Calculated properties

Calculations on Cr on Sn's site in Cd2SnSiAs4 (I-4) with the study of a defect (r2SCAN+rVV10, against HSE06's band edges) yield a defect formation energy E$_{f}$ (E$_{F}$ at midgap, most favorable chemical potentials) of 1.26 eV and a ΔH$_{f}$ of the defect at E$_{F}$ = E$_{VBM}$ + E$_{g}$/2 on its energetically preferred site, in its most favorable growth limit of 1.26 eV.
Calculations on pyrophyllite dehydroxylate (Al$_{2}$Si$_{4}$O$_{11}$) with hybrid DFT (HSE06) yield a calculated electronic band gap of 6.13 eV.
With r2SCAN+D4, we obtain for BiZr4Te3 (P-6m2) a G-modulus of 64 GPa and a Young's modulus of 158 GPa.
With r2SCANh, we obtain for BiCu$_{16}$In$_{8}$Al$_{7}$Se$_{16}$S$_{16}$ (P1, triclinic) a magnetic moment of 0.00 μ_B/atom.
When Cd0.25Zn0.75S (alloy, P63mc) is measured, the band gap is 3.2 eV (film, optical absorption). With r2SCAN+rVV10, we obtain for CdZn$_{3}$S$_{4}$ (I-42m, tetragonal) a calculated electronic band gap of 2.29 eV.
With DFT (r2SCAN), we obtain for Y2NiGa (P21/m) a V/N of 21.9 A^3/atom.
With DFT (r2SCAN), we obtain for Y$_{2}$Co$_{5}$B$_{4}$ (Fmmm, orthorhombic) a G-modulus of 108 GPa and a Young's modulus of 273 GPa.
Calculations on Sr2SeS (R-3m) with r2SCAN+rVV10 yield a G-modulus of 33 GPa and a Young's modulus of 82 GPa.